formula & symmetry & system & method & remark & result & experiment \\
\hline
Mo$_2$O$_5$ & Cmmm & - & rev-vdW-DF2 & - & calculated density 4.910 g/cm³; mean nearest-neighbour distance 1.900 Å; unit-cell edge length a 3.708 Å; unit-cell parameter b 13.06 Å; c 3.797 Å; mean bond length between the Mo site and its 5 nearest neighbours 1.915 Å & - \\
R8 Ge & R-3 & - & PBE & - & near-Fermi-level density of states (DOS, window half-width ≈ 0.2 eV) 0.117 states/eV per atom & - \\
Al$_3$GaIn$_2$N$_6$ & P3m1 & 5 GPa & PBE & doubtful & average high-frequency dielectric constant 5.903; polarization-averaged long-wavelength refractive index 2.430 & - \\
Zn$_6$HgCdS$_8$ & P3m1 & under +2.25% shear between [11$\bar{2}$0] and [1$\bar{1}$00] & HSE06@PBE & - & calculated band gap 1.80 eV & - \\
PtIrW$_2$ & Pmm2 & uniaxially strained by +3% along [010] & TPSS & - & average volume per atom 15.3 Å3/atom & - \\
cubic AlSb & - & +2% (001) biaxial strain & SCAN & without LO-TO splitting & maximum zone-center phonon frequency (no LO-TO splitting) 313 cm^-1 & unstrained AlSb (F-43m): highest zone-centre phonon 319 cm⁻¹ (infrared reststrahlen reflectivity) \\
ordered InAs$_{0.5}$Sb$_{0.5}$ & P3m1 & - & WC & - & average volume per atom 31.9 Å3/atom & - \\
PbZrSr$_2$O$_6$ & Fm$\bar{3}$m & - & HSEsol & - & calculated E$_g$ (direct) 4.213 eV & - \\
ordered WS$_{0.25}$Se$_{1.75}$ & P3m1 & +2% (0001) biaxial strain & PET-OMAD-S+D3(BJ) (machine-learned potential) & - & strain energy 11.89 meV atom⁻¹; average of the two in-plane principal stresses (tension taken as positive) 4.971 GPa & - \\
AlNb$_2$C MAX phase & P6$_3$/mmc & - & PBEsol & - & near-Fermi-level density of states (DOS, window half-width ≈ 0.2 eV) 0.394 states/eV per atom; G$_{VRH}$ 124.0 GPa; aggregate Young's modulus Y (VRH) 304.7 GPa; elastic stiffness constant C$_{11}$ 336.4 GPa; elastic stiffness constant C$_{12}$ 98.31 GPa; elastic stiffness constant C$_{13}$ 125.4 GPa & shear modulus 117 GPa (polycrystal, ultrasonic speeds of sound), Young's modulus 286 GPa (polycrystal, ultrasonic speeds of sound) \\
In2GaAlO6 & P-6m2 & +2.4% biaxial strain parallel to (0001) & PBE0@PBE & - & calculated band gap 3.96 eV & - \\
MoSb$_2$ & Pnnm & +0.8% (001) biaxial strain & PBEsol & - & unit-cell edge length a 6.342 Å; unit-cell parameter b 6.922 Å; calculated density 8.217 g/cm³; mean nearest-neighbour distance 2.707 Å; min. Sb–1NN distance 2.707 Å & - \\
CdI2-type MgI$_2$ & P$\bar{3}$m1 & +2.4% (0001) biaxial strain & vdW-DF2 & - & calculated E$_g$ (direct) 2.889 eV & - \\
Ga$_3$B$_3$N$_5$As & P3m1 & +0.75% (0001) biaxial strain & rev-vdW-DF2 & - & near-Fermi-level density of states (DOS, window half-width ≈ 0.4 eV) 0.126 states/eV per atom; strain energy 1.382 meV atom⁻¹; average of the two in-plane principal stresses (tension taken as positive) 3.163 GPa & - \\
monoclinic BiBaO$_3$ & C2/m & +2.4% (010) biaxial strain & r²SCAN & - & unit-cell edge length a 10.91 Å; unit-cell parameter b 6.041 Å; c 6.363 Å; calculated density 7.657 g/cm³; mean nearest-neighbour distance 2.288 Å; min. O–1NN distance 2.138 Å & BiBaO3 (monoclinic distorted perovskite, C2/m): a = 6.182, b = 6.136, c = 8.663 Å (ceramic, 300 K, X-ray powder diffraction, on the paper's own axes); unstrained BiBaO3 (orthorhombic): density 7.88 g/cm³ \\
VS2 & - & sheet & LDA (VWN) & - & near-Fermi-level density of states (DOS, window half-width ≈ 0.2 eV) 0.753 states/eV per atom; spin polarization around the Fermi energy -17.24 %; largest single-site spin moment (m$_{max}$) 0.486 Bohr magnetons & - \\